Calculated properties

compound & symmetry & system & theory & remark & result & experiment \\
\hline
beta-magnesium molybdate & C2/m & Zn on the Mg site (site 2 of 2), substituted fraction x = 1/4 & DSH & - & theoretical widest gap near the Fermi level 6.771 eV; theoretical gap between filled and empty levels 6.771 eV & undoped MgMoO4 (C2/m): band gap = 4.97 eV (single crystal, optical absorption edge) \\
Pd$_{4}$W & I4/m & (0 0 1) facet, 5.7 Å thin film & HISS+SOC & doubtful: it includes the strain energy of another functional's geometry & surface energy 2.05 J/m2 & - \\
InBi$_{3}$Se$_{6}$ & Cmc2$_{1}$ & (1 1 0) facet, 8.9 Å thin film & r2SCAN & - & theoretical smallest direct gap 1.700 eV & - \\
IrNiCu4 & P4/mmm & - & LDA & - & density of states within about 0.2 eV of the Fermi level 0.788 states/eV per atom & - \\
ordered Cd$_{0.875}$Zn$_{0.125}$Se$_{0.625}$Te$_{0.375}$ & Pm & neutral Zn-on-Te antisite (site 3 of 3), 32-site supercell, all Δμ = 0 relative to the elemental phases & PBEsol & - & formation energy 2.78 eV & - \\
SrB$_{2}$C$_{2}$ & I4/mcm & - & HSE06 & - & formation energy -0.33 eV/atom & - \\
Bi$_{6}$TeO$_{12}$ & R$\bar{3}$ & Ge on the Bi site, dopant: Ge, 8.33% & HSE06 & - & theoretical widest gap near the Fermi level 1.368 eV; theoretical gap between filled and empty levels 1.126 eV; net spin moment of the cell 1 μB; largest spin moment on one atom 0.150 μB & - \\
β-germanium nitride & - & Ni on the Ge site, substituted fraction x = 1/18 & r2SCAN & - & substitution energy 3.63 eV & - \\
BiSr$_{4}$SbO & Cmcm & - & M06-SX & - & theoretical band gap 1.49 eV & - \\
dititanium nitride (Ti$_{2}$N) & P$\bar{3}$1m & (11$\bar{2}$0) facet, 10.2 Å thin film & HISS & - & work function 3.03 eV & - \\
YSeO3F & P21/c & P substituting for O (3-fold site), 1 in 12 & TASK & - & theoretical gap between filled and empty levels 1.591 eV & - \\
vacancy-ordered double perovskite cesium hexabromostannate & Fm$\bar{3}$m & (1 1 1) facet, 6.2 Å thin film & r2SCAN & - & surface energy 0.08 J/m2 & - \\
Zr4TiN5 & I4/m & (110) surface, 20.1 Å film & HSE03 & - & theoretical band gap 0.00 eV & - \\
Pd$_{4}$Lu$_{3}$ & R$\bar{3}$ & neutral Lu vacancy, 28-atom supercell, Lu-rich conditions & r2SCAN & - & formation energy 3.15 eV & - \\
Mo$_{2}$VB$_{2}$ & P4/mbm & - & PBEsol & - & elastic constant C33 565.8 GPa; elastic constant C44 221.2 GPa; Poisson's ratio (Hill average) 0.229; longitudinal speed of sound in a polycrystal 8.415 km/s; transverse speed of sound in a polycrystal 4.989 km/s; elastic Debye temperature 748.3 K & - \\
InCdTlBr$_{6}$ & - & thin film exposing the (11$\bar{2}$0) face, thickness: approx. 10 Å & HISS+SOC & - & theoretical smallest direct gap 4.086 eV & - \\
Zn$_{2}$MgSSe$_{2}$ & P3m1 & - & AM05 & - & theoretical smallest direct gap 1.652 eV & - \\
GaZn$_{2}$Ca$_{3}$ & P4/mmm & (1 1 0) facet, 5.1 Å thin film & N12 & - & theoretical band gap 0.00 eV & - \\
In$_{4}$AuRh$_{5}$ & P4/mmm & neutral In vacancy (14-fold site), simulation box of 40 atoms & PBEsol & - & density of states within about 0.4 eV of the Fermi level 0.636 states/eV per atom & - \\
La6Ag5Al & - & (010) film, about 8 Å thick ({110} on the underlying cubic axes), with Mg for the outermost Ag & r2SCAN & doubtful & density of states within about 0.2 eV of the Fermi level 1.151 states/eV per atom & - \\
InSc$_{3}$O$_{2}$ & Pmmn & neutral O vacancy, 24-site supercell, all Δμ = 0 relative to the elemental phases & r2SCAN & - & formation energy 6.46 eV & - \\
ordered SrAuP$_{0.5}$As$_{0.5}$ & P$\bar{6}$m2 & neutral Au-on-As antisite, simulation box of 24 atoms & r2SCAN & - & theoretical gap between filled and empty levels 0.000 eV & - \\
orthorhombic beryllium silicon nitride & - & Ga on the Be site, substituted fraction x = 1/8 & r²SCAN+D3(BJ) & - & net spin moment of the cell 1 μB; largest spin moment on one atom 0.075 μB & - \\
diiron boride (Fe$_{2}$B) & I4/mcm & (1 0 0) facet, 10.0 Å thin film & PBEsol+DMFT & - & largest lasting moment of a d shell in the paramagnet 2.302 μB; largest instantaneous moment of a d shell 2.611 μB & - \\
Ba2MgSeO6 & Fm-3m & (110) surface, 8.4 Å film & r2SCAN & - & ionization energy 5.64 eV & - \\
chromia (Cr$_{2}$O$_{3}$) & Immm & (0 1 0) facet, 3.9 Å thin film & HSE06 & not the ground state & electron affinity 3.02 eV & Cr2O3 (R-3c): electron affinity = 3.93 eV \\
Al$_{4}$AgNi$_{3}$ & P4/mmm & (1 1 0) facet, 4.1 Å thin film & LDA & doubtful: it includes the strain energy of another functional's geometry & surface energy 1.77 J/m2 & - \\
Fe$_{13}$Ge$_{3}$ & Pm$\bar{3}$m & - & SCAN+rVV10 & - & density of states within about 0.4 eV of the Fermi level 0.674 states/eV per atom; spin polarisation near the Fermi level -44.96 %; largest spin moment on one atom 2.746 μB & - \\
BN & F-43m & Pb substituting for B, 1 in 27 & PBEsol & - & substitution energy 16.14 eV & - \\
Ga$_{4}$Cr & R$\bar{3}$m & - & r2SCAN & - & density of states within about 0.4 eV of the Fermi level 0.210 states/eV per atom & - \\
gamma-Sr$_{2}$GeSe$_{4}$ & - & As on the Se site (3-fold site), substituted fraction x = 1/16 & mBEEF & - & net spin moment of the cell 1 μB; largest spin moment on one atom 0.356 μB & - \\
Sb$_{4}$O$_{5}$Br$_{2}$ & P2$_{1}$/c & neutral interstitial H atom, 44-site supercell, all Δμ = 0 relative to the elemental phases & r²SCAN-L & doubtful: it includes the strain energy of another functional's geometry & formation energy 1.46 eV & - \\